Calculated properties

Q: What does GW (G₀W₀@PBE) give for ordered In₀.₅Ga₀.₅Se in P-6m2, no. 187?
A: The theoretical energy band gap is 1.22 eV.

Task: estimate the DFT-PBEsol result for TiAl₄ in R-3m, no. 166.
Answer: theoretical energy band gap 0.00 eV

Q: What does PBE0@PBE give for corundum-type In₂O₃ (-3% uniaxial strain along [0001])?
A: The theoretical energy band gap is 3.42 eV.
Measurements on unstrained In2O3 (corundum (α), R-3c) find an optical gap of 3.7 eV.

Q: What does PBE+D3(BJ) give for MoVS₄ in P-6m2, no. 187 (+2% uniaxial strain along [1-100])?
A: The theoretical energy band gap is 0.00 eV.

Q: What does DFT-PBE give for NbFeCoSi in F-43m, no. 216 (-1.5% uniaxial strain along [110])?
A: The theoretical energy band gap is 0.00 eV.

Q: What does DFT-PBE give for Nb₃MoRu₅Co₃ in Pmm2, no. 25 (-1% uniaxial strain along [001])?
A: The theoretical energy band gap is 0.00 eV.

Q: What does HSE06@PBE give for BaSrZr₂O₆ in P4/mmm, no. 123 (P4/mmm order with 33% unlike pairs)?
A: The theoretical energy band gap is 5.12 eV.

Q: What does PBE+D3(BJ) give for ordered Mg₀.₂₅Zn₀.₇₅O in I-42m, no. 121?
A: The theoretical energy band gap is 1.25 eV.
In the lab, Mg0.25Zn0.75O (alloy, P63mc) shows a band gap of 3.83 eV (film, optical absorption).

Task: estimate the DFT-r2SCAN result for NaGe₅ in P-42₁m, no. 113 (+2% uniaxial strain along [110], other dimensions held).
Answer: theoretical energy band gap 0.00 eV

Q: What does DFT-PBEsol give for TiNbGeSi₃ in C2, no. 5 (-0.5% uniaxial strain along [100])?
A: The theoretical energy band gap is 0.00 eV.

Task: estimate the WC result for LiMnF₃ in Pm-3m, no. 221.
Answer: theoretical energy band gap 0.87 eV

Task: estimate the PBE0@PBE result for LiBiO3 in R-3c.
Answer: theoretical energy band gap 2.38 eV
Experimentally, LiBiO3 (Pccn) has a band gap of 1.63 eV.

Q: What does DFT-r2SCAN give for rutile TiO₂ in P4₂/mnm, no. 136 (+0.75% biaxial strain in the (001) plane)?
A: The theoretical energy band gap is 2.23 eV.
Experimentally, unstrained TiO2 (rutile, P42/mnm) has a band gap of 3.0 eV.

Task: estimate the DFT-PBEsol result for AgNi₂In in F-43m, no. 216.
Answer: theoretical energy band gap 0.00 eV

Q: What does HSE06@PBE give for In₈Te₃Se₃S₂ in P3m1, no. 156?
A: The theoretical energy band gap is 0.56 eV.

Q: What does PBE0@PBE give for In₂GaP₃ in Cm, no. 8 (-0.5% biaxial strain in the (001) plane)?
A: The theoretical energy band gap is 2.32 eV.